First-principles data

Calculations on Cd2MgSe4Zn (I-4) with PET-OMAD-S+D3(BJ) (machine-learned potential) yield a bulk modulus K of 57 GPa. Calculations on Hg3STe2 (P3m1) with PBE+D3 yield a bulk modulus K of 42 GPa. Experiment gives ZnTe (F-43m) a bulk modulus of 51 GPa. With Stillinger-Weber (force field), we obtain for zinc-blende ZnTe a bulk modulus K of 51 GPa. In the lab, CoAl (Pm-3m) shows a bulk modulus of 162 GPa (CsCl type). With DFT (PBE), we obtain for B2 cobalt aluminide (remark: doubtful) a bulk modulus K of 180 GPa.